KReO4 (I41/a): theory against experiment

Density: calculated: r2SCAN 4.73 g/cm³; HSE06 4.5 g/cm³; r2SCAN+rVV10 4.91 g/cm³; PBE 4.36 g/cm³ | expt.: 4.68 g/cm³ (tetragonal)
Volume: calculated: r2SCAN 16.91 Å³/atom; HSE06 17.8 Å³/atom; r2SCAN+rVV10 16.3 Å³/atom; PBE 18.37 Å³/atom | expt.: 16.92 Å³/atom (diffraction)
Lattice constant c: calculated: r2SCAN 12.51 Å | expt.: 12.696 Å (powder XRD); 12.7 Å (scheelite); 12.699 Å (295 K, neutron powder diffraction); 12.677 Å (diffraction)